| compound | symmetry | system | method | remark | result | expt. |
|---|---|---|---|---|---|---|
| tetragonal ZrO2(100) surface | - | 5.4 Å thick film | PBEsol | - | EA 2.16 eV | ZrO2 (phase not stated): electron affinity = 2.07 eV |
| indium gallium aluminum arsenide InGaAl5As7 | P1, triclinic | neutral As vacancy defect (site 3 of 7), calculated in a cell of 28 atoms | PBEsol | doubtful | total spin magnetic moment of the cell 0.000 μB; largest atomic spin magnetic moment 0.000 μB | - |
| SnSi5C6 | P3m1 | neutral C interstitial, 36-atom cell | LDA | - | total spin magnetic moment of the cell 1.999 μB; largest atomic spin magnetic moment 0.697 μB | - |
| AgY | Pm-3m | (110) surface, 7.6 Å film | r2SCAN | - | average nearest-neighbor distance 3.058 angstrom; slab thickness d between the centres of the outermost atoms 5.089 angstrom; minimum atomic pair distance r_min 2.991 angstrom | - |
| epsilon-FeSi-type NiSi(001) surface | - | 4.5 Å thick film | PET-OMat-S (machine-learned potential) | - | surface formation energy 0.93 J m⁻² | - |
| ordered Hg0.8Zn0.2Se | R3m, rhombohedral | - | PET-OMat-S (machine-learned potential) | - | ΔE_f -0.28 eV/atom | - |
| MnP-type NiGe(010) surface | - | 6.8 Å thick film | LDA | - | average nearest-neighbor distance 2.297 angstrom; slab thickness d between the centres of the outermost atoms 5.133 angstrom; minimum atomic pair distance r_min 2.286 angstrom | - |
| MgMn6Al2GaAs3 | P-6m2, hexagonal | - | PBE | - | mean atomic volume 14.4 Å³ per atom | - |
| WMoS2Se2 | P3m1, trigonal | with -1.5% equibiaxial strain applied parallel to (0001) | HSEsol | - | theoretical largest spacing between adjacent energy levels near the Fermi level 1.474 eV; theoretical energy separation between the highest filled and lowest empty states 1.474 eV | WMoS2Se2 (alloy, P63/mmc): optical gap = 1.74 eV (nanostructure, UV-Vis absorbance) |
| Hg-In compound Hg2In | I4/mmm, tetragonal | - | PET-OMat-S (machine-learned potential) | - | mean atomic volume 26.9 Å³ per atom | - |
| gallium aluminum indium oxide Ga6AlInO12 | P1, triclinic | - | r2SCAN+D3(BJ) | doubtful: it includes the strain energy of another functional's geometry | alloy formation enthalpy from the Cm parent compounds Ga3AlO6 and Ga3InO6 -18.46 meV/atom | - |
| CdZnSSe | Pmm2, orthorhombic | - | PBE | - | mean atomic volume 24.7 Å³ per atom | - |
| ordered Sr0.6Ca0.4O(010) surface | C2/m, monoclinic | 5.2 Å thick film | LDA | - | EA 2.06 eV | - |
| Mg-La compound Mg3La | Fm-3m, cubic | - | PBEsol | - | electronic DOS in a window of about ±0.4 eV centered on the Fermi energy 0.508 states/eV per atom | - |
| ordered Sn0.5Si0.5O2 | P-421m, tetragonal | neutral Sn-on-Si antisite, relative to the pure elements, supercell of 24 atoms | PBEsol+D3 | doubtful: it includes the strain energy of another functional's geometry | formation energy E_f 3.23 eV | - |
| BN | P-6m2, hexagonal | neutral B vacancy defect (site 2 of 2), N-rich environment, 36 atoms per supercell | rev-vdW-DF2 | - | formation energy E_f 7.33 eV | - |
| lanthanum aluminum germanide LaAl2Ge2 | P-3m1, trigonal | La-site Ba, 1 of 6 replaced | PBE | - | lattice parameter along the a axis 4.323 angstrom; cell length c 7.137 angstrom; mean dopant-site bond length (CN = 6) 3.225 angstrom; volumetric strain based on volume per atom 1.350 % | - |
| silver copper selenide Ag2Cu3Se4 | P-43m, cubic | Ag-site Li (site 1 of 2), 1 of 8 replaced | PBEsol | - | substitution energy E_sub -2.42 eV | - |
| α-cristobalite-like CO2(100) surface | P41212, tetragonal | 6.0 Å thick film | LDA | doubtful: it includes the strain energy of another functional's geometry | surface formation energy 0.50 J m⁻² | - |
| ruthenium cobalt silicide RuCoSi2 | P21, monoclinic | (001) face, 9.1 Å thick film | PBE | - | electronic DOS in a window of about ±0.2 eV centered on the Fermi energy 0.480 states/eV per atom; largest atomic spin magnetic moment 0.000 μB | - |
| C40 NbSi2 | P6422 | (0001) surface, 6.6 Å film | PBE | - | average nearest-neighbor distance 2.591 angstrom; slab thickness d between the centres of the outermost atoms 4.475 angstrom; minimum atomic pair distance r_min 2.567 angstrom | - |
| CuAg3Cl4 | P-43m | - | PBE | - | ΔE_f -0.45 eV/atom | - |
| YAlSi | Cmcm | (110) surface, 7.4 Å film | PET-MAD-S 1.6 (machine-learned potential) | - | surface formation energy 1.57 J m⁻² | - |
| TiTaCN | R3m, rhombohedral | C-site B, 1 of 7 replaced | PBEsol | - | substitution energy E_sub 0.58 eV | - |